Calculations on Ag2 Cs1 F6 Rh1 (space group No. 148) with DFT-r2SCAN yield a volume of 17.7 Å³ per atom. Calculations on ordered Rb0.5K0.5F (space group No. 166) with DFT-HSE06 yield a volume of 21.2 Å³ per atom. Calculations on AgGaO2 (space group C2/m) with DFT (LDA) yield a volume of 11.7 Å³ per atom. Experiment gives AgGaO2 (Pna21) a volume of 13.59 Å³/atom (293 K, diffraction). Calculations on orthorhombic LaScO3 (space group Pnma) (-0.8% biaxial strain in the (001) plane) with r²SCAN+SOC yield a volume of 13.2 Å³ per atom. In experiments on unstrained LaScO3 (Pnma), the volume is 13.31 Å³/atom (diffraction). With vdW-DF-C09, we obtain for S3 Se2 Te1 Ti3 (space group No. 146) (at 1.5 gigapascals) a volume of 20.1 Å³ per atom. With r²SCAN+SOC, we obtain for BaPtZnGe2 (space group I-4m2) a volume of 21.5 Å³ per atom. With DFT (LDA), we obtain for Au2 Cu1 (space group No. 2) a volume of 14.9 Å³ per atom. With PET-OMat-S (machine-learned potential), we obtain for C1 N3 Zr4 (space group No. 164) a volume of 12.4 Å³ per atom.